SbAs [R3m, #160] by DFT (LDA) → volume 24.5 Å³/atom; vs measured: SbAs (R-3m): volume 25.35 Å³/atom (diffraction)
Be₁₆Zn₁₆OTe₃₁ [Imm2, #44] by HSEsol → theoretical SOC-corrected band gap 2.15 eV, theoretical density 5.40 g/cm³, signed distance to the hull of all other phases (positive above) 77 meV/atom
K2Au3Pb [Pmma] by DFT (r2SCAN) → total magnetic moment per atom 0.00 μB per atom
La₃Ni₃Ga intermetallic [Cmcm, #63], (130) slab, NSP calculation by DFT (r2SCAN) → work function 2.88 eV
wurtzite SiC, O dopant on a Si site (OSi) by the study of a defect in HSE06 (with r²SCAN's lattice and size correction) → HSE06 donor ionization energy 1.86 eV, HSE06 defect acceptor level above the VBM 1.30 eV, HSE06 energy separation between the deepest defect level and the nearest band edge 1.30 eV
BaMg₂In₂ intermetallic [I4/mmm, #139], (103) slab by DFT (r2SCAN) → r²SCAN adsorption energy E_ads of molecularly adsorbed H₂ -0.07 eV
CsTeF₅ [Pnma, #62] by r²SCAN+rVV10 → volume 18.9 Å³/atom
Nb4Ni4Si7 [I4/mmm] by DFT (r2SCAN) → compression modulus 211 GPa
Ti2Ni3Si [P63/mmc] by DFT (r2SCAN) → total magnetic moment per atom 0.27 μB per atom
rubidium lutetium oxide RbLuO₂ [R3̄m, #166], gap: HSE06, wavelength: 589, thickness: 500 by an independent-particle absorption spectrum (r²SCAN, shifted to HSE06's gap) → theoretical absorption onset relative to the band gap 0.13 eV, refractive index at 589 nm 1.89, birefringence (λ = 589 nm) 0.061
ZrSn₂ intermetallic [P6₂22, #180], (112̄1) slab by DFT (r2SCAN) (remark: on (11−21), with the saddle 0.13 eV below the gas) → r²SCAN barrier height E_b for dissociative chemisorption of gaseous NH₃ 0.00 eV
AlZr₂C MAX phase [P6₃/mmc, #194] by DFT (r2SCAN) → elongation of the Wulff shape 1.15, Wulff shape flatness 1, area fraction of the dominant facet family in the Wulff shape 42 %, mean surface energy of the equilibrium morphology 1.866 J m-2, formation energy of a 5-nanometer particle -0.485 eV atom⁻¹, sphericity (Wulff construction) 0.94